Computed values

CdF3H3Sn (Pmmm) was studied in SevenNet-l3i5 (machine-learned potential), where its Voigt–Reuss–Hill shear modulus equals 10.79 GPa and its isotropic Young's modulus in the Voigt–Reuss–Hill (VRH) scheme equals 29.05 GPa.

AsCa2Cl (P3m1) (+1.5% biaxial strain in the (0001) plane) was studied in GGA-PBEsol (remark: without LO-TO splitting), where its highest-frequency Γ mode without LO–TO splitting equals 246 cm^-1.

Mg6LuSc (P-6m2) (+1.8% shear strain between [11-20] and [0001]) was studied in rVV10, where its N(E) within ~0.2 eV of EF equals 0.872 states/eV per atom, its total energy per atom referenced to zero strain equals 0.425 meV per atom and its shear stress equals 0.337 GPa.

Within rev-vdW-DF2, BaPd2Bi2 (P4/mmm) (remark: without LO-TO splitting) is found to have a highest-frequency Γ mode without LO–TO splitting of 152 cm^-1.

H4MgSr (P4/mmm) was studied in GGA-PBE, where its formation energy equals -0.23 eV/atom.

Within optB86b-vdW, AlFe2Mo (I4/mmm) is found to have a V/N of 12.4 Å³/atom.

SnSb2O4 (R-3m) (at 2 GPa) was studied in r²SCAN+D3(BJ), where its DOS(EF) equals 0.171 states/eV per atom.

Within MACE-MPA-0 (machine-learned potential), Cd2SSe (R-3m) (remark: without LO-TO splitting) is found to have a highest-frequency Γ mode without LO–TO splitting of 202 cm^-1.

Within GGA-PBE, Li2Ni3O8Sb (R-3m) (+4.5% biaxial strain in the (0001) plane) is found to have a total magnetic moment per atom of 0.21 Bohr magnetons per atom.

Ge9Si7 (Pm) (-2.4% biaxial strain in the (100) plane) was studied in CHGNet 0.3.0 (machine-learned potential), where its V/N equals 22.0 Å³/atom.

Within GGA-PBE, CdSn2O3 (P21/m) is found to have a V/N of 19.5 Å³/atom.

Within GGA-PBEsol, BaTaTe3 (P6_3/mmc) is found to have a lattice constant a of 7.652 Å, a c of 6.084 Å, a crystallographic density Dx of 7.546 g/cm^3, an average nearest-neighbor distance ⟨dNN⟩ of 2.975 Å, a shortest Ba–neighbor distance in the first coordination shell of 3.678 Å and a maximum first-shell Ba–neighbour separation r_max of 3.829 Å.

Within PET-MAD-S 1.6 (machine-learned potential), BClHfN2 (I-4m2) is found to have a V/N of 13.6 Å³/atom.

FeS4Ta (Cmmm) was studied in GGA-PBE, where its lattice constant a equals 7.869 Å, its lattice constant b equals 8.164 Å, its c equals 3.416 Å, its crystallographic density Dx equals 5.524 g/cm^3, its average nearest-neighbor distance ⟨dNN⟩ equals 2.313 Å and its shortest S–neighbor distance in the first coordination shell equals 2.242 Å.

Within GGA-PBEsol, SrTiO3 (Amm2) (-1.5% uniaxial strain along [001]) (remark: doubtful) is found to have a total energy per atom referenced to zero strain of 2.219 meV per atom and a uniaxial tensile stress (negative in compression) of -4.106 GPa.

MoPt4RuSi6 (Pm) (+1.12% shear strain between [010] and [001]) was studied in AM05, where its N(E) within ~0.4 eV of EF equals 0.290 states/eV per atom, its total energy per atom referenced to zero strain equals 0.729 meV per atom and its shear stress equals 1.444 GPa.

Within GGA-PBEsol, Al4As2PSb (Pm) (-0.75% uniaxial strain along [001]) is found to have a lattice constant a of 7.035 Å, a lattice constant b of 4.074 Å, a c of 6.992 Å, a crystallographic density Dx of 3.599 g/cm^3, an average nearest-neighbor distance ⟨dNN⟩ of 2.444 Å and a shortest As–neighbor distance in the first coordination shell of 2.450 Å.

Li5NbO5 (C2/m) was studied in GGA-PBEsol, where its crystallographic density Dx equals 3.261 g/cm^3, its average nearest-neighbor distance ⟨dNN⟩ equals 1.958 Å, its lattice constant a equals 9.645 Å, its lattice constant b equals 4.006 Å, its c equals 5.777 Å and its conventional unit cell angle β equals 108.7 degrees.

P2PtSn3 (P1) (-2.4% biaxial strain in the (001) plane, other dimensions held) was studied in GGA-PBEsol, where its N(E) within ~0.4 eV of EF equals 0.149 states/eV per atom, its total energy per atom referenced to zero strain equals 18.28 meV per atom and its mean in-plane normal stress in the tension-positive convention equals -5.766 GPa.

Within GGA-PBE, Ba2NbO6Ru (P4/mmm) (+2.4% biaxial strain in the (110) plane, other dimensions held) is found to have a N(E) within ~0.2 eV of EF of 0.264 states/eV per atom, a total energy per atom referenced to zero strain of 15.70 meV per atom and a mean in-plane normal stress in the tension-positive convention of 7.716 GPa.

Within rSCAN, HfSe6TiZr (P3m1) (remark: doubtful: it includes the strain energy of another functional's geometry) is found to have a formation energy of -1.45 eV/atom.

S3Se5W4 (P3m1) was studied in PBE+D3(BJ), where its V/N equals 18.9 Å³/atom.

Within HSE06+D3(BJ), MgSnO2 (P4mm) (at 1 GPa) is found to have a theoretical band gap Eg of 2.07 eV.

GeO4Si (P6_3) was studied in HSEsol, where its theoretical band gap Eg equals 6.08 eV.

Li2O6TeTi (R3) (on the lattice of Li2ZrTeO6) was studied in revTPSS, where its theoretical band gap Eg equals 2.17 eV. Experimentally, unstrained Li2O6TeTi (Pnn2) has a band gap of 3.67 eV.

Within GGA-PBEsol, GaN2Y (P3m1) (+2.4% biaxial strain in the (0001) plane) is found to have a lowest ω_opt(Γ) (< 0 if imaginary) of 128.1 cm^-1.

Hg2SeTe (C2/m) was studied in GGA-PBEsol, where its crystallographic density Dx equals 9.961 g/cm^3, its average nearest-neighbor distance ⟨dNN⟩ equals 2.798 Å, its lattice constant a equals 13.78 Å, its lattice constant b equals 4.116 Å, its c equals 7.264 Å and its conventional unit cell angle β equals 100.3 degrees.

AlGa3N4 (P3m1) (-2.25% uniaxial strain along [11-20]) was studied in GGA-PBEsol (remark: without LO-TO splitting), where its highest-frequency Γ mode without LO–TO splitting equals 764 cm^-1.

Within GGA-PBE, Ge2HfRu2Sr (Pmn2_1) (+2% uniaxial strain along [010], other dimensions held) is found to have a N(E) within ~0.4 eV of EF of 0.609 states/eV per atom, a total energy per atom referenced to zero strain of 1.396 meV per atom and a uniaxial tensile stress (negative in compression) of 1.403 GPa.

F4GeMoN2 (Amm2) was studied in GLLB-SC (remark: doubtful), where its hole eff. mass (directional harmonic avg.) equals 3.671 m_e.

cadmium(II) telluride (-2.4% uniaxial strain along [110]) was studied in GLLB-SC, where its conduction-band effective mass equals 0.08 m_e. In experiments on unstrained CdTe (F-43m), the electron mass is 0.096 m_e (298 K, density-of-states).

Pb2Sn4Se3Te3 (P2/m) (-3.6% biaxial strain in the (001) plane, other dimensions held) was studied in LAK, where its total energy per atom referenced to zero strain equals 26.22 meV per atom and its mean in-plane normal stress in the tension-positive convention equals -3.819 GPa.